Computed values

Q: What does HSE06@PBE give for SnSi3O8 (P3) (at 1.5 GPa)?
A: The calculated band gap is 5.43 eV.

Q: What does r²SCAN give for Ba2YNbO6 (BYNO) (No. 225)?
A: The calculated band gap is 3.53 eV.
Experiment gives it a band gap of 3.8 eV (powder, diffuse reflectance).

Task: estimate the PBEsol result for In2Al3As4Sb (No. 160) (uniaxial ε_[11-20] = +1.6%, ε⊥ = 0).
Answer: calculated band gap 0.17 eV

Q: What does GW (G0W0 from PBE) give for PtSnS2Se2 (No. 156)?
A: The calculated band gap is 0.50 eV.

Task: estimate the PBEsol result for PbGe5 (No. 4) (-1% equibiaxial strain in (001)).
Answer: calculated band gap 0.00 eV

Q: What does r²SCAN give for monoclinic Li2MnO3?
A: The calculated band gap is 2.86 eV.
Experimentally, it has an optical gap of 2.03 eV (roughly, at an unstated temperature, from the optical absorption edge).

Q: What does LDA give for beta-iron phosphate (remark: not the ground state)?
A: The calculated band gap is 0.78 eV.

Q: What does SCAN give for SnZrO3 (No. 221) (at the lattice parameters of PbZrO3)?
A: The calculated band gap is 2.08 eV.

Q: What does HSE06@PBE give for ZrPtSSe3 (Pm)?
A: The calculated band gap is 0.55 eV.

Q: What does HSE06 give for TaNb3P4 (C2) (+2.25% uniaxial strain along [100])?
A: The calculated band gap is 0.00 eV.

Task: estimate the HSE06@PBE result for Ca2SnS4 (No. 40) (at the lattice parameters of Sr2SnS4).
Answer: calculated band gap 3.28 eV
In the lab, unstrained Ca2SnS4 (orthorhombic) shows a band gap of 2.32 eV.

Task: estimate the PBEsol result for Nb4AsP3 (Pmm2) (+1.5% uniaxial strain along [010], other dimensions held).
Answer: calculated band gap 0.00 eV

Task: estimate the LDA result for InSc2AlN4 (I-4m2).
Answer: calculated band gap 1.32 eV

Task: estimate the HSE06 result for Ca3Ag3PSb2 (No. 174) (at the lattice parameters of Ca3Ag3PAs2).
Answer: calculated band gap 0.18 eV

Task: estimate the WC result for RbKCa2F6 (No. 225).
Answer: calculated band gap 6.51 eV

Q: What does PBE give for antifluorite Na2Se (Fm-3m) (+2% uniaxial strain along [001])?
A: The calculated band gap is 1.98 eV.